First-principles data

Q: What does r2SCAN give for Cr2BaAs2 (I4/mmm) (remark: metallic, and in good metals electrons carry most of the heat)?
A: The electronic contribution to the thermal conductivity (WF law, PBEsol, 300 K) is 11 W m-1 K-1, the B/G is 1.82, the vl is 4.07 km/s, the transverse wave speed cT is 2.29 km/s, the mean sound velocity vm is 2.55 km/s, the T_Debye is 268 K and the κL,min is 0.60 W m-1 K-1.
In experiments on it, the Debye temperature is 268 K (ThCr2Si2 type tetragonal, calorimetric, specific heat).

Q: What does r2SCAN give for D024 Pd3Th?
A: The mean Bader charge on thorium atoms is 1.83 e and the mean Bader charge on palladium atoms is -0.61 e.

Task: estimate the r2SCAN result for Au8GeSb2 (C2/m).
Answer: shortest Au–Ge distance 2.64 Å and shortest Au–Sb distance 2.73 Å

Task: estimate the r2SCAN result for AgCoCaP (P4/nmm).
Answer: net spin moment 0.00 Bohr magnetons per atom

Task: estimate the r2SCAN result for IrLaF6 (Fm-3m).
Answer: distance to the convex hull 105 meV/atom, E_coh per atom 4.96 eV atom⁻¹, density 4.57 g cm⁻³ and heat of formation with spin-orbit effects included -2.934 eV atom⁻¹

Q: What does r2SCAN give for SnPt6Mg5 (Cmmm)?
A: The CIE L* is 79, the CIE 1976 a* coordinate is 2, the CIELAB yellow-blue coordinate b* is 0.00 and the chroma (C*ab) is 2.

Q: What does r2SCAN give for recoil-free γ-ray resonance absorption by iridium-193 in GaZnIrTi (F-43m)?
A: The δIS (Ir, rel. to Ir metal) is 0.80 mm/s and the quadrupole splitting ΔEQ of Ir is 0.00 mm/s.

Task: estimate the r2SCAN result for AgCaBa (Pmm2).
Answer: worst-axis ρ0λ 34.5 ×10⁻¹⁶ Ω m² and current spin polarisation P 1 %

Q: What does r2SCAN give for Ag3SiS4 (Pmn21)?
A: The density of states at the Fermi level is 0.69 per eV per atom.

Task: estimate the r2SCAN result for Ga3RuNi2 (P4/mmm).
Answer: shortest Ni–Ga distance 2.50 Å and shortest Ru–Ga distance 2.56 Å

Task: estimate the r2SCAN result for ThLi5O5 (C2/m).
Answer: electric field gradient (EFG) Vzz at thorium nuclei 65.9 ×10²¹ V/m², electric field gradient asymmetry η at the thorium nucleus 0.30, Th NQCC (absolute value) 4957 MHz and Th NQR frequency ν_NQR (highest line) 1462 MHz

Q: What does r2SCAN give for Fe9Y2La (R-3m)?
A: The net spin moment is 1.62 Bohr magnetons per atom.